DFT results

- PbZr3Ba4O12 (space group Im-3m): HSE06@PBE calculated energy band gap 4.26 eV
- SnBrI (space group P3m1): DFT (LDA) calculated energy band gap 1.62 eV
- B1 SrTe, uniaxial strain ε = -1% along [111]: AM05+SOC calculated energy band gap 1.46 eV; vs measured: unstrained SrTe (Fm-3m): smallest direct gap 3.6 eV (optical spectroscopy)
- BiNiSc (space group F-43m), fixed ScNiSb cell: DFT-r2SCAN calculated energy band gap 0.26 eV